## NaCl-type HfC, Ni incorporated on the Hf sublattice (Ni_Hf), 1 out of 16
LDA results
remark: doubtful: it includes the strain energy of another functional's geometry
substitution energy: 6.13 eV

## CsHIF7 (P-1, #2)
r2SCAN results
lattice constant a: 5.322 Å
lattice constant b: 8.201 Å
lattice constant c: 8.446 Å
density: 3.943 g/cm³
mean distance to the nearest neighbour: 1.781 Å
shortest distance between two atoms: 1.000 Å
experiment: a = 5.303, b = 8.163, c = 8.437 Å (120 K, X-ray diffraction, on the paper's own axes)

## BaLaAl2Ge2 (P-3m1, #164), Ga incorporated on the Al sublattice (Ga_Al), 1 out of 8
PET-OMat-S (machine-learned potential) results
substitution energy: -0.19 eV

## RuI3 (P6_3/mcm, #193), neutral O interstitial (O_i), I-rich limit, 24-atom supercell
r2SCAN+D3(BJ) results
remark: doubtful: the cells may differ in a second way, such as a distortion that only some of them made, so their differences needn't come from the stated change
formation energy: -0.58 eV

## BaAgGa3 (I4mm, #107), (100)-oriented surface, thickness t = 9.0 Å
HSE06 results
remark: doubtful: it includes the strain energy of another functional's geometry
surface energy: 0.70 J/m²

## VSnS4 (P2/c), sheet, 1 layer
HISS results
remark: doubtful: this k-mesh is coarse for a metal
ionization energy: 6.99 eV

## MgV4O10 (P-1, #2)
r2SCAN+rVV10 results
largest spin moment on one atom: 0.776 μB

## Zr3Ti2Zn (P4/mmm, #123), (110)-oriented surface, thickness t = 4.3 Å
PBEsol results
density of states within about 0.2 eV of the Fermi level: 1.050 states/eV per atom

## TaNiGa (P-62m, #189), (10-10)-oriented surface, thickness t = 5.4 Å
r2SCAN results
surface energy: 2.77 J/m²

## CaAsSe3 (P1, #1), Si incorporated on the As sublattice (Si_As) (site 1 of 2), 1 out of 6
HSE06 results
remark: doubtful: it includes the strain energy of another functional's geometry
substitution energy: 0.38 eV

## PdTl2Br2Cl4 (I4/mmm), (101) surface, 11.3 Å film
LDA results
remark: doubtful: it includes the strain energy of another functional's geometry
surface energy: 0.12 J/m²

## Li2HgSnTe4 (I-42m, #121), Au incorporated on the Hg sublattice (Au_Hg), 1 out of 4
HSE06 results
remark: doubtful: it includes the strain energy of another functional's geometry
substitution energy: 1.26 eV

## Sr2ZnHgO4 (P2/m, #10)
LDA results
calculated band gap: 2.13 eV

## CsAg3Se2 (C2/m), (100) surface, 7.6 Å film
HSE06 results
mean distance to the nearest neighbour: 2.791 Å
distance between the film's outermost nuclei: 5.543 Å
shortest distance between two atoms: 2.582 Å

## PdAg4Sn (C2/m, #12)
r2SCAN results
volume: 17.7 Å³ per atom

## BaZrO3 (Imma), K substituting for Ba, 1 in 8
LDA results
remark: doubtful: it includes the strain energy of another functional's geometry
substitution energy: 4.52 eV

## Mg3Sc4Hf (P4/mmm, #123)
HSE06 results
calculated band gap: 0.00 eV

## AcHO2 (P2_1, #4), (100)-oriented surface, thickness t = 12.7 Å
SevenNet-l3i5 (machine-learned potential) results
remark: doubtful
surface energy: 0.45 J/m²

## GeO2 (Pna21)
MACE-MPA-0 (machine-learned potential) results
formation energy: -1.80 eV per atom
experiment: GeO2 (amorphous): formation enthalpy = -128.3 kcal/mol (298 K, glass)

## CaPdPtGe2 (Cmme, #67)
r2SCAN+SOC results
density of states within about 0.4 eV of the Fermi level: 0.449 states/eV per atom

## Fr2PdBr6 (Fm-3m, #225), (111)-oriented surface, thickness t = 12.4 Å
r2SCAN results
ionization energy: 6.32 eV

## ordered Mg0.4Zn0.6Te (I-4m2, #119), (100)-oriented surface, thickness t = 6.6 Å
HSE12 results
ionization energy: 5.94 eV

## Sc5HfN6 (C2/m, #12), (010)-oriented surface, thickness t = 9.5 Å
PBEsol results
density of states within about 0.2 eV of the Fermi level: 0.208 states/eV per atom

## PdNi2Si2 (P4/mbm)
PET-OMat-S (machine-learned potential) results
elastic constant C44: 59.92 GPa
Poisson's ratio (Hill average): 0.338
longitudinal speed of sound in a polycrystal: 6.007 km/s
transverse speed of sound in a polycrystal: 2.975 km/s
elastic Debye temperature: 432.3 K